InAl$_5$P$_6$ (P3m1) (keeping the InAl$_5$As$_6$ lattice) was studied in PBE0, where its calculated smallest direct gap equals 3.022 eV. In experiments on unstrained SrTiO3 (perovskite, Pm-3m), the smallest direct gap is 3.75 eV (ellipsometry). cubic SrTiO$_3$ (Pm$\bar{3}$m) ((001) biaxial strain, ε = +1.6%) was studied in GW (G0W0 from PBE), where its calculated smallest direct gap equals 3.633 eV. Within DFT-PBEsol, ScAl$_3$N$_4$ (Pm) is found to have a calculated smallest direct gap of 3.719 eV. Within DFT-r2SCAN, Ge$_3$Si (P3m1) is found to have a calculated smallest direct gap of 0.421 eV.